DFT results

With DFT-PBE, we obtain for rhombohedral HgZnSeTe [R3m] a volume of 30.1 Å³ per atom.

Calculations on monoclinic TaNbCN [Pm] with DFT-PBE yield a density of states within about 0.2 eV of the Fermi level of 0.536 states/eV per atom.

Calculations on orthorhombic InAlSb2 [Pmn21] (+1.5% equibiaxial strain in (100)) with DFT-PBEsol yield a longest distance from In to its first shell of neighbours of 2.846 Å and a strain normal to the (100) plane of -0.985 %.

With DFT-PBE, we obtain for triclinic ZrGeSi2N4O2 [P1] a hole mass (harmonic mean over directions) of 3.001 m_e.

With DFT-PBEsol, we obtain for cubic tungstia (-4.5% uniaxial deformation along [001], cell otherwise fixed) an energy relative to the unstrained cell of 67.39 meV/atom and a uniaxial stress, positive in tension of -37.02 GPa.

With DFT-PBEsol, we obtain for pyrite-type ruthenia a lattice constant a of 4.817 Å, a density of 7.909 g/cm³ and a mean distance to the nearest neighbour of 1.972 Å. In experiments on RuO2 (Pa-3), a = 4.859 Å (time-of-flight neutron powder diffraction). In experiments on RuO2 (tetragonal, P42/mnm), the density is 7.05 g/cm³ (298 K).

Calculations on Rh3Si2 [P-3m1] (+2% biaxial strain in the (0001) plane, other dimensions held) with DFT (r2SCAN) yield a lowest optical phonon at the zone centre (negative if imaginary) of 161.0 cm⁻¹.

Calculations on monoclinic Si3C2 [Cm] (+1.6% uniaxial deformation along [010], cell otherwise fixed) with DFT-PBE yield a mean distance to the nearest neighbour of 1.865 Å, a shortest distance from Si to its first shell of neighbours of 1.857 Å and a longest distance from Si to its first shell of neighbours of 2.396 Å.

With PET-OMAD-S (machine-learned potential), we obtain for Hf5Nb3N8 [P2/m] an energy of formation of -1.67 eV per atom.

With DFT (r2SCAN), we obtain for cubic Cd4Se3S [P-43m] a computed smallest direct gap of 1.119 eV.

With GLLB-SC, we obtain for orthorhombic ScGe2NbO6 [Amm2] (-2% equibiaxial strain in (001)) a computed band gap of 4.64 eV.

Calculations on monoclinic ScCu2InO4 [C2/m] (+3% uniaxial strain parallel to [001]) with DFT (r2SCAN) yield a computed band gap of 1.45 eV.

Calculations on rhombohedral nitrate of potash [R3m] (+3% uniaxial deformation along [1-100], cell otherwise fixed) with DFT-PBE yield an energy relative to the unstrained cell of 0.924 meV/atom and a uniaxial stress, positive in tension of 0.981 GPa.

Calculations on cubic carbon [Fd-3m] with DFT (r2SCAN) yield a volume of 5.7 Å³ per atom. Measurements on it find a volume of 5.67 Å³/atom (diffraction).

With DFT (LDA), we obtain for monoclinic SnGe2O6 [C2] (-2% equibiaxial strain in (010)) (remark: doubtful: it relaxed to a cell whose proportions differ from the given one's by over 8%) a volume of 12.7 Å³ per atom.

With DFT (r2SCAN), we obtain for orthorhombic mercury gallium sulfide [Fmm2] a volume of 22.6 Å³ per atom. Experiment gives HgGa2S4 (I-4) a volume of 22.21 Å³/atom (diffraction).

With DFT (LDA), we obtain for tetragonal Ba2PbSnO6 [P4/mmm] ((001) biaxial strain, ε_∥ = +1%, ε_⊥ = 0) (remark: doubtful) a density of states within about 0.2 eV of the Fermi level of 0.091 states/eV per atom.

Calculations on cubic mercury thiochromite [Fd-3m] with DFT-PBEsol yield a lattice constant a of 10.17 Å, a density of 5.470 g/cm³, a mean distance to the nearest neighbour of 2.400 Å, a shortest distance from Hg to its first shell of neighbours of 2.497 Å and a longest distance from Hg to its first shell of neighbours of 2.497 Å. In experiments on it, a = 10.256 Å (normal cubic spinel, 300 K, powder XRD) and the density is 5.32 g/cm³ (spinel).

With DFT (r2SCAN), we obtain for cubic K2NaAsCl6 [Fm-3m] (at p = 4 GPa) a mean electron mass of 0.53 electron masses.

With GW (G₀W₀@PBE), we obtain for tetragonal Ga2AlSb3 [I-4m2] a computed smallest direct gap of 1.054 eV.

Calculations on molybdic anhydride-II [P21/m] (-0.8% uniaxial strain parallel to [010]) with HSE06@PBE yield a computed band gap of 3.50 eV. In experiments on unstrained MoO3 (orthorhombic layered, Pnma), the band gap is 3.0 eV.

With PBE+D3(BJ), we obtain for tetragonal Sr3Fe2O5Cl2 [I4/mmm] a net moment of 0.64 μB per atom.

Calculations on MgZn4O5 [R3m] (-2.25% biaxial strain in the (0001) plane) with rigid-ion Morse (force field) yield an energy relative to the unstrained cell of 9.466 meV/atom and a mean in-plane stress, positive in tension of -5.869 GPa.

With MACE-MPA-0 (machine-learned potential), we obtain for InAlAs2 [P-3m1] (on the lattice of GaAlAs2) (remark: without LO-TO splitting) a top optical phonon of 275 cm⁻¹.

Calculations on rhombohedral PbFe2TiO6 [R3] with DFT-PBE yield an energy of formation of -1.70 eV per atom.

With DFT-PBE, we obtain for cubic Hf3TiN4 [Pm-3m] a density of states within about 0.2 eV of the Fermi level of 0.398 states/eV per atom.

Calculations on trigonal FeCo3 [P-3m1] (P-3m1 configuration, 25% heteroatomic pairs) with DFT (LDA) yield a net moment of 1.85 μB per atom.

Calculations on tetragonal Sb2Sr2CaCu2O8 [I4/mmm] with PBE+D3(BJ) yield a lattice constant a of 3.710 Å, a lattice constant c of 30.76 Å, a density of 5.601 g/cm³ and a mean distance to the nearest neighbour of 2.117 Å.

With SevenNet-l3i5 (machine-learned potential), we obtain for AlB2-type ScB2 [P6/mmm] (+2% uniaxial strain along [11-20]) an energy relative to the unstrained cell of 4.203 meV/atom and a uniaxial stress, positive in tension of 6.636 GPa.

Calculations on orthorhombic CdMg3Sn2O8 [Imm2] with DFT-PBEsol (remark: doubtful) yield a hole mass (harmonic mean over directions) of 2.312 m_e.

With DFT-PBE, we obtain for Ca2FeVO6 [P4/mmm] a density of 4.306 g/cm³, a mean distance to the nearest neighbour of 2.026 Å, a lattice constant a of 3.798 Å, a lattice constant c of 7.563 Å and a mean distance from the V site to its 6 nearest neighbours of 1.884 Å.

Calculations on Ba3ZrTi2O9 [Pmm2] (at 8 GPa) with DFT (r2SCAN) yield a computed band gap of 2.62 eV.